Computed values

vdW-DF-C09 gives MnSnS4 (P2/m) a density of states N(E) averaged over approximately E_F ± 0.2 eV of 0.150 states/eV per atom, a spin polarisation near the Fermi level of -8.89 % and a maximum local spin moment of 2.864 μ_B.
r2SCAN+D4 predicts that MgZnS2 (Pna21) (+0.5% biaxial strain in the (001) plane) has an atomic volume of 21 A^3/atom.
DFT-r2SCAN predicts that CsRbKBi (F-43m) has a calculated band gap of 0.9 eV.
DFT-HSE06 gives Sr3CaTa2O9 (P-3m1) a calculated band gap of 4.9 eV.
PET-MAD-S 1.6 (machine-learned potential) gives BTaO4 (I4_1/amd) an atomic volume of 9 A^3/atom. As measured, BTaO4 (I41/amd) has a volume of 8.82 Å³/atom (diffraction).
DFT-HSE06 predicts that K5AuP2 (R-3m) has an atomic volume of 30 A^3/atom. Measurements on K5AuP2 (P63/mmc) find a volume of 32.18 Å³/atom (diffraction).
DFT-PBEsol gives TiAu3 (P4/mmm) an incompressibility of 165 GPa.
PET-OMAD-S+D3(BJ) (machine-learned potential) predicts that InAsS4 (I-4) (remark: doubtful: it relaxed to a cell whose proportions differ from the given one's by over 8%) has an elastic modulus C44 of 24.77 GPa, a Poisson's ratio from the Hill-averaged bulk and shear moduli of 0.253, a longitudinal acoustic velocity (polycrystalline average) of 3.452 km s⁻¹, a polycrystalline transverse sound velocity of 1.985 km s⁻¹ and a Debye temperature derived from elastic moduli of 230.4 K.
SevenNet-0+D3(BJ) (machine-learned potential) gives NaAuF6 (R-3) an elastic modulus C11 of 9.64 GPa, an elastic modulus C12 of 25.46 GPa, an elastic modulus C13 of 20.35 GPa, an elastic modulus C33 of 38.96 GPa and an elastic modulus C44 of -14.05 GPa.
r2SCAN+SOC predicts that Ca4Cu4As2BiSb (Imm2) has an atomic volume of 22 A^3/atom.
r2SCAN+rVV10 predicts that Sn2PtS3Se3 (Cm) (remark: without LO-TO splitting) has a highest phonon wavenumber at q = 0 (without LO–TO splitting) of 329 cm⁻¹.
DFT-HSE06 predicts that MgGa2S2Te2 (C2) has an E_form of -0.8 eV atom⁻¹.
AM05+SOC gives Co2B (I4/mcm) (under biaxial strain of -0.8% in the (001) plane) a density of states N(E) averaged over approximately E_F ± 0.2 eV of 1.028 states/eV per atom, a maximum local spin moment of 0.978 μ_B and a largest orbital moment magnitude on any atom of 0.035 μ_B. Experimentally, unstrained Co2B (tetragonal CuAl2-type, I4/mcm) has an ordered moment of 0.8 μB (for Co).
DFT-HSE06 predicts that B2NAs (P-4m2) (ε_[001] = -1.6%, uniaxial) has a mean transverse normal strain of 0.352 %.
DFT-PBEsol predicts that stannite Cu2HgGeS4 (I-42m) has a softest optical mode frequency at q = 0 (negative if unstable) of 44.63 cm⁻¹.
SevenNet-0 (machine-learned potential) gives CuCd2InS4 (I-42m) an atomic volume of 24 A^3/atom.
DFT-r2SCAN predicts that MoP2 (Cmc2_1) (-1.5% [100] uniaxial strain, lateral dimensions fixed) has a calculated band gap of 0.0 eV. In experiments on unstrained MoP2 (orthorhombic Cmc21), the band gap is 0 eV (metallic, no gap).
mBEEF gives Ta2Nb2GeSi (P4mm) an E_form of -0.3 eV atom⁻¹.
DFT-r2SCAN gives ordered Al1.5In0.5SiS (C2) an ε_∞ (isotropic average) of 9.040 and a n_∞ (orientational average) of 3.007.
r2SCAN+rVV10 gives HfTiSe2Te2 (P2/m) an E_form of -1.2 eV atom⁻¹.
BEEF-vdW predicts that SrZnC2O6 (R-3) has a harmonic average of the effective mass of holes over crystal directions of 2.948 m₀, a Voigt–Reuss–Hill shear modulus of 28.75 GPa, an E_Hill of 77.03 GPa, an elastic modulus C11 of 150.9 GPa and an elastic modulus C12 of 77.07 GPa.
M06-2X predicts that Cs2Sn2Cl5I (Amm2) (-2% biaxial strain in the (001) plane) has a calculated minimum direct energy gap of 4.028 eV.
SevenNet-l3i5 (machine-learned potential) predicts that Ta2AgAl (I4/mmm) has an incompressibility of 177 GPa.
DFT-HSE06 predicts that Cu2CdSiSTeSe2 (Cm) has an average bond length from Te to its 4 closest atoms of 2.625 Å and an average bond length from Se to its 4 closest atoms of 2.479 Å.